Calculated properties

| Compound | Space group | System | experiment | Theory | Remark | Result |
|---|---|---|---|---|---|---|
| Pt<sub>3</sub>Ni<sub>4</sub> | R3m, rhombohedral | - | - | r2SCAN meta-GGA | - | cell volume per atom 13.1 Å³/atom |
| HfNi<sub>7</sub>As<sub>2</sub> | I4/mmm, tetragonal | neutral As monovacancy (V<sub>As</sub>), 50-atom supercell | - | r2SCAN meta-GGA | - | avg. 1NN radial relaxation around the defect (+ outward, − inward) -0.109 Å; max. displacement of host atoms 0.120 Å |
| ZnTe | P6<sub>4</sub>22, hexagonal | Ir atom occupying a Zn lattice site (Ir<sub>Zn</sub>), 1 out of 12 | - | HSE06 hybrid DFT | doubtful | energy of substitution 2.26 eV |
| Nb3W4Mo | P4mm | - | - | MACE-MPA-0 (machine-learned potential) | - | K<sub>0</sub> 275 GPa |
| TiSn3S3Se5 | Pm | - | - | HSE06+D3 | - | theoretical bandgap energy 0.91 eV |
| Au<sub>6</sub>In<sub>2</sub>Sn | C2/m, monoclinic | (100) surface, 6.5 Å thick layer | - | HSE06 hybrid DFT | doubtful: it includes the strain energy of another functional's geometry | surface energy γ 0.75 J m-2 |
| Co<sub>3</sub>B | I-42m, tetragonal | - | Co3B (Pnma): volume = 9.54 Å³/atom (diffraction) | GGA-PBEsol | - | cell volume per atom 8.9 Å³/atom |
| Ta<sub>8</sub>V | I4/mmm, tetragonal | - | - | GGA-PBEsol | - | D(E) averaged from about 0.2 eV below to about 0.2 eV above E<sub>F</sub> 1.366 states/eV per atom; Hill shear modulus 68.01 GPa; Hill Young's modulus E<sub>H</sub> 183.8 GPa; stiffness matrix element C11 291.0 GPa; stiffness matrix element C12 163.4 GPa; stiffness matrix element C13 163.9 GPa |
| TlCuHfS3 | Cmcm | N substituting for S (3-fold site), 1 in 18 | - | DFT-LDA | - | theoretical widest band gap in the vicinity of the Fermi level 0.815 eV; theoretical occupied-unoccupied gap 0.000 eV |
| SrPtCuGa2 | P4/nmm | Zn substituting for Ga (5-fold site), 12.5% Zn | - | TM | - | D(E) averaged from about 0.4 eV below to about 0.4 eV above E<sub>F</sub> 0.478 states/eV per atom |
| CaAl2Si2-type BaMg<sub>2</sub>As<sub>2</sub> | - | (11-20) surface, 13.4 Å thick layer | - | HSE12s+SOC | - | electron affinity χ 2.48 eV |
| Al<sub>2</sub>PAs | R3m, rhombohedral | neutral As monovacancy (V<sub>As</sub>) (site 4 of 4), 48-atom supercell | - | GGA-PBEsol | doubtful: the moment doesn't fit the electron count, so bands are partly filled on this k-mesh | theoretical widest band gap in the vicinity of the Fermi level 0.419 eV; theoretical occupied-unoccupied gap 0.000 eV |
| CoPd<sub>3</sub>Ni<sub>4</sub> | I4/mmm, tetragonal | (100) surface, 9.2 Å thick layer | - | HISS | doubtful: it includes the strain energy of another functional's geometry | surface energy γ 1.20 J m-2 |
| SnGeSeTe | Pm, monoclinic | neutral Te antisite on the Sn site (Te<sub>Sn</sub>), 32-atom host supercell, chemical potentials taken from the elemental phases | - | GGA-PBEsol | doubtful | energy of formation 1.28 eV |
| Pb<sub>2</sub>AuI<sub>7</sub> | P-1, triclinic | - | - | GGA-PBEsol | - | K<sub>0</sub> 14 GPa |
| MgPbSSe | P2/m, monoclinic | neutral Mg antisite on the Pb site (Mg<sub>Pb</sub>) (next to 2 S and 4 Se), 32-atom supercell | - | GGA-PBEsol | - | theoretical widest band gap in the vicinity of the Fermi level 0.961 eV; theoretical occupied-unoccupied gap 0.961 eV |
| TiSiO<sub>4</sub> | P6<sub>3</sub>mc, hexagonal | - | - | r2SCAN meta-GGA | - | cell volume per atom 20.5 Å³/atom |
| ZrSe<sub>3</sub> | P2<sub>1</sub>/m, monoclinic | Bi atom occupying a Se lattice site (Bi<sub>Se</sub>) (site 3 of 3), 16.7% Bi-doped | - | DFT-LDA | - | theoretical occupied-unoccupied gap 0.000 eV |
| TiPd<sub>4</sub>Al<sub>3</sub> | R-3m, rhombohedral | (11-20) surface, 6.5 Å thick layer | - | HSE06 hybrid DFT | - | theoretical bandgap energy 0.00 eV |
| TiAg<sub>8</sub> | I4/mmm, tetragonal | - | - | r2SCAN meta-GGA | - | total magnetic moment per atom 0.21 μ_B/atom |
| Na4SiCN4 | C2/m | - | - | HSE12s | - | cell volume per atom 14.4 Å³/atom |
| rutile-type IrO<sub>2</sub> | - | Mn atom occupying an Ir lattice site (Mn<sub>Ir</sub>), 1 out of 8 | - | HSE06 hybrid DFT | doubtful: it includes the strain energy of another functional's geometry | energy of substitution -3.00 eV |
| Ga<sub>3</sub>Al<sub>3</sub>P<sub>5</sub>As | P2, monoclinic | neutral Ga antisite on the P site (Ga<sub>P</sub>) (site 1 of 3), 24-atom host supercell, chemical potentials taken from the elemental phases | - | PET-OMat-S (machine-learned potential) | - | energy of formation 2.72 eV |
| ScZrNi<sub>2</sub> | Fm-3m, cubic | (110) surface, 4.5 Å thick layer | - | SevenNet-l3i5 (machine-learned potential) | - | surface energy γ 1.01 J m-2 |
| TiPdAl | P63/mmc | neutral Ti-on-Pd antisite, 36-atom cell, from the pure elements | - | GGA-PBEsol | - | energy of formation 1.35 eV |
| Ti<sub>3</sub>Ni<sub>4</sub> | R-3, rhombohedral | Rh atom occupying a Ni lattice site (Rh<sub>Ni</sub>) (14-fold site), 1 out of 16 | - | r2SCAN meta-GGA | - | D(E) averaged from about 0.4 eV below to about 0.4 eV above E<sub>F</sub> 0.748 states/eV per atom |
| Ge<sub>4</sub>S<sub>6</sub>TeSe | - | 2D slab | - | HSE06 hybrid DFT | - | theoretical bandgap energy 0.00 eV |
| Ga<sub>6</sub>SbAs<sub>5</sub> | P31m, trigonal | Si atom occupying a Ga lattice site (Si<sub>Ga</sub>) (site 2 of 3), 1 out of 18 | - | GGA-PBEsol | doubtful | energy of substitution 1.06 eV |
| Y<sub>8</sub>ZnP<sub>3</sub>Te<sub>4</sub> | R-3m, rhombohedral | neutral Y monovacancy (V<sub>Y</sub>) (next to 3 P and 3 Te), 32-atom host supercell, chemical potentials taken from the elemental phases | - | r2SCAN+SOC | doubtful: it includes the strain energy of another functional's geometry | energy of formation 3.35 eV |
| enargite-type Cu<sub>3</sub>SbS<sub>4</sub> | - | Mg atom occupying a Cu lattice site (Mg<sub>Cu</sub>) (site 1 of 2), 1 out of 12 | - | r2SCAN+SOC | - | D(E) averaged from about 0.4 eV below to about 0.4 eV above E<sub>F</sub> 0.296 states/eV per atom |
| LaCrCl<sub>5</sub>F | I4mm, tetragonal | - | - | r2SCAN+rVV10 | - | theoretical bandgap energy 2.23 eV |
| Cu<sub>3</sub>Sn | I4/mmm, tetragonal | (100) surface, 5.7 Å thick layer | - | r2SCAN+SOC | - | vacuum work function 4.53 eV |